Calculated properties

CuCrV4O12 (C2, #5) | r2SCAN+U | volume: 13.1 A^3/atom
Zr2TiNi4As4 (Pm) | r2SCAN | volume: 15.6 A^3/atom
K3Hg(NO2)4(NO3) (Pnma) | r2SCAN | volume: 14.9 A^3/atom; vs expt.: volume 14.87 Å³/atom (diffraction)
SrAuGa3 (Cmcm, #63) | r2SCAN | volume: 21.0 A^3/atom
Ag3Mn3VS8 (R-3m) | r2SCAN | volume: 18.2 A^3/atom
TlHg2TcCl8 (P-1, #2) | r2SCAN+rVV10 | volume: 25.8 A^3/atom
InGaF4 (Cmcm, #63) | r2SCAN | volume: 15.8 A^3/atom
AgGe2BO6 (C2/c, #15) | r2SCAN | volume: 12.6 A^3/atom
LaRh2PtB (P4/mmm, #123) | r2SCAN | volume: 15.9 A^3/atom
CeCu2Zn3 (P6/mmm, #191) | r2SCAN | volume: 16.4 A^3/atom; vs expt.: volume 16.45 Å³/atom (diffraction)
Na2CuSb2 (C2/m, #12) | r2SCAN+rVV10 | volume: 24.1 A^3/atom
Ba2CuGa4Ge3 (P-4m2, #115) | r2SCAN | volume: 22.2 A^3/atom
HgSn2Br4 (Cc, #9) | r2SCAN+rVV10 | volume: 34.2 A^3/atom
HfIrCuIn (F-43m) | r2SCAN | volume: 16.7 A^3/atom
TlCu2Br3 (Cmcm, #63) | r2SCAN+rVV10 | volume: 26.0 A^3/atom
Na3MnRh2S6 (C2/m) | r2SCAN | volume: 17.9 A^3/atom
TaCo2B3 (Pnma, #62) | r2SCAN | volume: 8.8 A^3/atom
Sr3Ag2In7 (R-3m, #166) | r2SCAN | volume: 26.8 A^3/atom
Ba3Pt4Zn4 (I-43m, #217) | r2SCAN | volume: 22.9 A^3/atom
Sr2Pd3Al9 (C2/c, #15) | r2SCAN | volume: 18.0 A^3/atom
K2CdHfSe4 (P2/m, #10) | r2SCAN+rVV10 | volume: 26.5 A^3/atom
V2RhPd2 (I4/mmm) | r2SCAN | volume: 14.0 A^3/atom
Fr2NaAcF6 (Fm-3m, #225) | r2SCAN | volume: 21.1 A^3/atom
Cs2HoTmSe4 (P2/m, #10) | r2SCAN+rVV10 | volume: 31.2 A^3/atom
ZrIrGe (P-62m, #189) | r2SCAN | volume: 16.7 A^3/atom
CaIn2 (P63/mmc, #194) | r2SCAN | volume: 27.0 A^3/atom
PtCuAl3 (P21/m, #11) | r2SCAN | volume: 15.3 A^3/atom
LaSe2S (Cmcm) | r2SCAN+rVV10 | volume: 24.2 A^3/atom
BaRuTaO6 (P312, #149) | r2SCAN | volume: 15.4 A^3/atom
MnPd12Sb3 (P4/mmm, #123) | r2SCAN | volume: 15.9 A^3/atom
KLi2I3 (P-4m2, #115) | r2SCAN+rVV10 | volume: 34.0 A^3/atom
RaPuO4(OH)·H2O (P-1) | r2SCAN+U | volume: 13.5 A^3/atom